DFT results

DFT (PBEsol) predicts that orthorhombic InNi$_3$ [Pmmm] has a magnetic moment per atom of 0.11 μ_B/atom.
DFT (PBE) predicts that tetragonal Ba$_2$RuTaO$_6$ [P4/mmm] has a magnetic moment per atom of 0.11 μ_B/atom.
DFT (PBE) predicts that monoclinic Cs$_2$Ni$_2$Cl$_3$I$_3$ [Cm] (magnetic moments reversed on every other (001) plane) has a magnetic moment per atom of 0.00 μ_B/atom.
DFT (PBEsol) predicts that Mg3CuO4 [C2/m] has a magnetic moment per atom of 0.12 μ_B/atom.
revPBE gives monoclinic Co$_3$Pt$_2$Ni$_3$ [Pm] (uniaxial [010] strain of +4.5%, laterally clamped) a magnetic moment per atom of 1.00 μ_B/atom.
DFT-LDA gives WVS4 [P-6m2] (+1% uniaxial strain along [1-100]) a magnetic moment per atom of 0.00 μ_B/atom.
Experimentally, unstrained CoPd (Fm-3m) has a saturation moment per atom of 1.16 μB (extrapolated to 0 K and infinite field, magnetic induction). WC predicts that rhombohedral CoPd [R$\bar{3}$m] ((10$\bar{1}$0) in-plane biaxial strain of +1.5%) has a magnetic moment per atom of 1.09 μ_B/atom.
PBE+U gives RbFeZrF7 [Cmcm] a magnetic moment per atom of 0.40 μ_B/atom.
SCAN predicts that tetragonal Fe$_4$Co$_3$Ni [P4/mmm] has a magnetic moment per atom of 2.31 μ_B/atom.
DFT (PBE) gives hexagonal manganese selenide [P6$_3$/mmc] (+3.6% biaxial strain parallel to (11$\bar{2}$0), zero out-of-plane strain) (remark: not the ground state) a magnetic moment per atom of 2.10 μ_B/atom.
HSE06 hybrid DFT gives monoclinic ZrVSe$_4$ [Pc] ((001) in-plane biaxial strain of -1.2%) a magnetic moment per atom of 0.17 μ_B/atom.
DFT-LDA gives Sr2HfRuO6 [C2/m] a magnetic moment per atom of 0.20 μ_B/atom.
r2SCAN meta-GGA predicts that orthorhombic TaVO$_4$ [Cmmm] has a magnetic moment per atom of 0.33 μ_B/atom.
r2SCAN meta-GGA predicts that orthorhombic AgCoSn$_2$O$_6$ [C222] has a magnetic moment per atom of 0.00 μ_B/atom.
DFT (PBE) predicts that hexagonal Lu$_5$Co$_4$Ni$_{15}$C$_6$ [P6/mmm] has a magnetic moment per atom of 0.00 μ_B/atom.
r2SCAN meta-GGA gives orthorhombic FeBiGaO$_4$ [Imma] a magnetic moment per atom of 0.00 μ_B/atom.
When FePd (alloy, Fm-3m) is measured, the saturation moment per atom is 1.685 μB (magnetic induction). rev-vdW-DF2 predicts that cubic iron palladium [Pm$\bar{3}$m] (remark: not the ground state) has a magnetic moment per atom of 1.69 μ_B/atom.
PBE+U gives NaCo2TlO4 [C2/m] a magnetic moment per atom of 0.75 μ_B/atom.
DFT-LDA gives trigonal manganese germanium nitride [P3m1] (remark: not the ground state) a magnetic moment per atom of 0.54 μ_B/atom.
DFT (PBEsol) gives orthorhombic FeSbCl [Pmn2$_1$] (lattice parameters set to FeBiCl values) a magnetic moment per atom of 0.84 μ_B/atom.
DFT (PBEsol) predicts that rhombohedral silver chromium disulfide [R3m] (magnetic moments reversed on every other (10$\bar{1}$1) plane) has a magnetic moment per atom of 0.00 μ_B/atom.
PBE+U gives tetragonal K$_3$Fe$_2$NiF$_9$ [P4/mmm] a magnetic moment per atom of 0.40 μ_B/atom.
DFT (PBEsol) predicts that tetragonal Na$_2$MnF$_4$ [I4/mmm] has a magnetic moment per atom of 0.00 μ_B/atom.
WC predicts that Sn2RuTaO6 [Fm-3m] has a magnetic moment per atom of 0.05 μ_B/atom.
LDA+U predicts that Mn5SbO12 [C2/m] (+3.6% biaxial strain in the (001) plane, other dimensions held) has a magnetic moment per atom of 0.89 μ_B/atom.
RPBE gives α-chromia ([11$\bar{2}$0], [1$\bar{1}$00] shear strain component = +3.6%) a magnetic moment per atom of 0.00 μ_B/atom.
PBE+D2 predicts that rhombohedral ordered MnSe$_{0.5}$Te$_{0.5}$ [R3m] (remark: not the ground state) has a magnetic moment per atom of 2.47 μ_B/atom.
PBEsol+U gives Ca2LaFeO6 [R-3] a magnetic moment per atom of 0.30 μ_B/atom.
DFT (PBEsol) gives orthorhombic Fe$_2$PtNi [Pmmm] a magnetic moment per atom of 1.59 μ_B/atom.
r2SCAN meta-GGA gives orthorhombic In$_2$CrO$_3$ [Pnma] a magnetic moment per atom of 0.50 μ_B/atom.
rev-vdW-DF2 gives hexagonal MoPF [P$\bar{6}$m2] a magnetic moment per atom of 0.10 μ_B/atom.
PBE+U gives monoclinic HfTi$_2$VO$_8$ [P2] ((010) in-plane biaxial strain of +1.6%) a magnetic moment per atom of 0.08 μ_B/atom.